First-principles data

crystal, symmetry, case, theory, remark, result, measured
CsSnS3, "P-1, #2", -, r²SCAN, -, ρ 3.56 g cm⁻³; signed distance to the hull of all other phases (positive above) -12 meV atom⁻¹; cohesion energy 3.40 eV per atom, "density 3.78 g/cm³ (triclinic, single crystal, calculated from X-ray cell)"
AuCu3-type PrSn3, -, -, LDA, -, ρ 8.06 g cm⁻³; signed distance to the hull of all other phases (positive above) -4 meV atom⁻¹; electronic DOS g(EF) 0.63 per eV per atom, -
NbCo2B4, "Immm, #71", (112) slab, r²SCAN, -, "molecular H2O adsorption energy (DFT, r2SCAN) -0.90 eV", -
BiCu16Al15Se16S16, "C2, #5", (100) slab, r²SCAN, perhaps lowered by a distortion, surface formation energy 1.10 J/m^2, -
AlNbO4, "I4_1md, #109", -, r²SCAN, -, magnetization M 0.00 μB per atom, -
CuMg2GaS4, I-42m, -, HSE, -, calculated Eg 3.01 eV, -
Ba17PbCr12S36, "C2, #5", (100) slab, r²SCAN, -, surface formation energy 0.68 J/m^2, -
ZnGaGeAs3, "Cm, #8", -, HSE, -, calculated direct gap Eg^dir 0.71 eV; calculated energy gap including spin-orbit interaction 0.58 eV, -
Ca3Ni2Sn3, "Cmcm, #63", "(010) slab, no spin", r²SCAN, -, workfunction 2.67 eV, -
GdMg2Ru, Cmcm, (010) surface, r²SCAN, -, workfunction 2.84 eV, -
HfOsSb, "F-43m, #216", -, r²SCAN, -, magnetization M 0.00 μB per atom, -
TbNi4As2, P42/mnm, -, r²SCAN, -, mean atomic volume 13.9 Å^3/atom, -
hexagonal CsMnF3, P63/mmc, "neutral Mn vacancy, Mn-rich", r²SCAN+U, -, formation enthalpy 4.48 eV, -
Zr5GeSb3, P63/mcm, -, r²SCAN+rVV10, -, ρ 7.86 g cm⁻³; signed distance to the hull of all other phases (positive above) -28 meV atom⁻¹; cohesion energy 5.63 eV per atom; electronic DOS g(EF) 0.48 per eV per atom, -
Ce3SiI3, I4132, -, r²SCAN, the magnetic order is undecided, "maximum atomic magnetic moment μ_max 1.10 μ_B; net magnetization 0.00 T; magnitude of the spin polarization at the Fermi level 0.00 %; lowest energy among non-FM spin configurations, referenced to FM -4 meV per magnetic atom", -
HfCu2, "P6/mmm, #191", (10-11) slab, r²SCAN, "on (10−11), with the saddle 0.54 eV below the gas", dissociative adsorption barrier of gas-phase H2O (r2SCAN) 0.00 eV, -
Cd24Zn7NiO32, "Cm, #8", -, r²SCAN, -, compression modulus 116 GPa, -
1:2 ordered perovskite Ba3CoNb2O9, -, "double counting: following, kelvin: 600", "r²SCAN+DMFT at 600 K, paramagnetic", -, "maximum persistent local moment μ_loc (one Cartesian component, paramagnetic DMFT) 2.86 μ_B; largest unscreened (instantaneous) local moment along one axis within DMFT 2.89 μ_B", -
TbSeBr, "Pmmn, #59", -, "the Hubbard-I limit (on PBEsol, with multiplets scaled to measurement)", -, f-ion oxidation state (Hubbard-I) 3; energy to transfer an electron from the valence band to the f shell (Hubbard-I) 4.5 eV, -
La4ThN5, I4/m, -, r²SCAN, -, ρ 7.77 g cm⁻³; signed distance to the hull of all other phases (positive above) 2 meV atom⁻¹; cohesion energy 6.18 eV per atom; electronic DOS g(EF) 0.20 per eV per atom, -
wurtzite CdTe, "P6_3mc, #186", -, r²SCAN+rVV10, -, ρ 5.75 g cm⁻³; signed distance to the hull of all other phases (positive above) -289 meV atom⁻¹; cohesion energy 2.41 eV per atom, "density 5.9 g/cm³ (wurtzite, 300 K); CdTe (F-43m): cohesive energy 99 kcal/mol"
HgBeSi2N4, "I-4, #82", -, r²SCAN, -, compression modulus 201 GPa, -
BiCu4Rh3(SO4)8, "C2/m, #12", -, HSE, -, calculated Eg 1.73 eV, -
ThGe, "Fm-3m, #225", (100) slab, r²SCAN+rVV10, -, surface formation energy 1.11 J/m^2, -